DFT results

1. WSSe [Cm], sheet, 2 layers: HSE06@PBE calculated bandgap 1.9 eV; vs experiment: WSSe (P3m1): optical gap 1.84 eV (film, 1 layer, photoluminescence band centre)
2. C15 CaPt2: DFT-r2SCAN cell length a 7.660 angstrom; vs experiment: a = 7.629 Å (powder)
3. W3MoGeSi7 [Cm, no. 8], neutral vacant Si site (site 7 of 7), calculated in a cell of 36 atoms: r2SCAN+rVV10 density of states within about 0.4 eV of the Fermi energy 0.300 states/eV per atom
4. CsRb3H4 [Pm-3m, no. 221], neutral vacant H site (next to 2 Cs and 4 Rb), relative to the pure elements, supercell of 32 atoms: MACE-MPA-0 (machine-learned potential) ΔE_f 0.6 eV
5. SnGe6Pb [P3m1, no. 156], substitutional In on the Ge site (site 4 of 6), 1 of 24 replaced: PW91 (remark: doubtful: it includes the strain energy of another functional's geometry) substitutional energy 0.1 eV
6. GeSi3C3Sn [P3m1, no. 156], substitutional Ga on the Ge site, 1 of 4 replaced: DFT (LDA) (remark: doubtful: it includes the strain energy of another functional's geometry) substitutional energy -0.2 eV
7. (001)-oriented BiAlO3 surface [C2/m, no. 12], 13.5 Å thick layer: revTPSS VBM depth below vacuum 5.1 eV
8. BaSrBi [Imm2], (010) surface, 10.6 Å film: DFT-PBEsol (remark: doubtful) WF 2.4 eV